First-principles data

Al$_{2}$SeS (P$\bar{6}$m2) by PBE+D3(BJ) (remark: without LO-TO splitting) => ω$_{max}$(Γ) 483 cm-1
InLiO (P4/mmm), biaxially strained by -2.25% in the (001) plane, cell otherwise fixed by PBEsol (remark: without LO-TO splitting) => ω$_{max}$(Γ) 377 cm-1
CsCl-type AgLi (Pm$\bar{3}$m) by PBE (remark: without LO-TO splitting) => ω$_{max}$(Γ) 312 cm-1
GaAl$_{2}$As$_{3}$ (Imm2), external pressure of 6 GPa by PBEsol (remark: without LO-TO splitting) => ω$_{max}$(Γ) 389 cm-1
Li$_{2}$AlInI$_{6}$ (Fm$\bar{3}$m) by PET-OMat-S (machine-learned potential) (remark: without LO-TO splitting) => ω$_{max}$(Γ) 216 cm-1
delafossite CuInO$_{2}$ (R$\bar{3}$m), biaxial ε$_{∥}$ = +2.25%, (0001) plane by r2SCAN (remark: without LO-TO splitting) => ω$_{max}$(Γ) 663 cm-1; vs experiment: unstrained CuInO2 (3-layer polytype, R-3m): highest zone-centre phonon = 678 cm⁻¹ (powder, Raman)
HfTiSe2Te2 (P2/m) by MACE-MPA-0 (machine-learned potential) (remark: without LO-TO splitting) => ω$_{max}$(Γ) 227 cm-1
Na$_{2}$GaBC$_{2}$ (P$\bar{6}$m2) by SevenNet-0 (machine-learned potential) (remark: without LO-TO splitting) => ω$_{max}$(Γ) 798 cm-1
FePd$_{2}$Pt (Pmmm) by EAM (force field) (remark: without LO-TO splitting) => ω$_{max}$(Γ) 235 cm-1
SiGe (I$\bar{4}$m2), biaxial ε$_{∥}$ = -2.4%, (001) plane by Tersoff (force field) (remark: without LO-TO splitting) => ω$_{max}$(Γ) 525 cm-1; vs experiment: Si0.5Ge0.5 (diamond-type random alloy, Fd-3m): highest zone-centre phonon = 490 cm⁻¹ (film, 300 K, Raman scattering)
InGaAs$_{2}$ (P3m1) by PBEsol (remark: without LO-TO splitting) => ω$_{max}$(Γ) 248 cm-1
B$_{2}$NP (R3m) by LDA (remark: without LO-TO splitting) => ω$_{max}$(Γ) 1010 cm-1
B2 RhAl (Pm-3m) by SevenNet-l3i5 (machine-learned potential) (remark: without LO-TO splitting) => ω$_{max}$(Γ) 251 cm-1
LiPSe$_{2}$ (P4/mmm) by PBE (remark: without LO-TO splitting) => ω$_{max}$(Γ) 348 cm-1
Th3Si2 (P4/mbm) by r2SCAN (remark: without LO-TO splitting) => ω$_{max}$(Γ) 325 cm-1
C15 CaPd$_{2}$, external pressure of 12 GPa by PBE (remark: without LO-TO splitting) => ω$_{max}$(Γ) 308 cm-1
RbInZr$_{2}$O$_{6}$ (I$\bar{4}$2m), external pressure of 4 GPa by MACE-MPA-0+D3(BJ) (machine-learned potential) (remark: without LO-TO splitting) => ω$_{max}$(Γ) 768 cm-1
RbLiTe$_{2}$ (P6$_{3}$/mmc), external pressure of 1.5 GPa by PBEsol (remark: without LO-TO splitting) => ω$_{max}$(Γ) 205 cm-1
Ni$_{2}$GeSi (P2$_{1}$/m) by PET-OMat-S (machine-learned potential) (remark: without LO-TO splitting) => ω$_{max}$(Γ) 374 cm-1
HfSi2 (Fddd), on the lattice of VSi2 by PBE (remark: without LO-TO splitting) => ω$_{max}$(Γ) 509 cm-1
K$_{6}$NCl$_{3}$ (Fm$\bar{3}$m) by PBEsol (remark: without LO-TO splitting) => ω$_{max}$(Γ) 324 cm-1
Ta$_{2}$NbVC$_{3}$ (R3m) by MACE-MPA-0 (machine-learned potential) (remark: without LO-TO splitting) => ω$_{max}$(Γ) 656 cm-1
Al$_{2}$PAs (P$\bar{4}$m2), keeping the Ga$_{2}$PAs lattice by RPBE (remark: without LO-TO splitting) => ω$_{max}$(Γ) 384 cm-1
GeSe, 2D form, in-plane strain: +2%, biaxial by LDA (remark: without LO-TO splitting) => ω$_{max}$(Γ) 242 cm-1
cubic perovskite CaHfO$_{3}$ (Pm$\bar{3}$m) by AM05 (remark: without LO-TO splitting) => ω$_{max}$(Γ) 628 cm-1
AlAs, biaxially strained by +1% in the (001) plane, cell otherwise fixed by PBEsol (remark: without LO-TO splitting) => ω$_{max}$(Γ) 345 cm-1; vs experiment: unstrained AlAs (zinc blende, F-43m): highest zone-centre phonon = 363 cm⁻¹ (Raman)
AgCrSSe (R3m) by MACE-MPA-0 (machine-learned potential) (remark: without LO-TO splitting) => ω$_{max}$(Γ) 326 cm-1
SnGeS$_{2}$ (Pmc2$_{1}$) by LDA (remark: without LO-TO splitting) => ω$_{max}$(Γ) 309 cm-1
PbGe$_{7}$ (Pmm2) by GFN1-xTB (tight binding) (remark: without LO-TO splitting) => ω$_{max}$(Γ) 223 cm-1
Co$_{5}$Ag$_{6}$Au (P3m1) by PET-OMat-S (machine-learned potential) (remark: without LO-TO splitting) => ω$_{max}$(Γ) 257 cm-1
BaC$_{2}$ (I4/mmm), keeping the SrC$_{2}$ lattice by PBE (remark: without LO-TO splitting) => ω$_{max}$(Γ) 1913 cm-1
W$_{2}$CoSi (F$\bar{4}$3m) by PET-OMat-S (machine-learned potential) (remark: without LO-TO splitting) => ω$_{max}$(Γ) 256 cm-1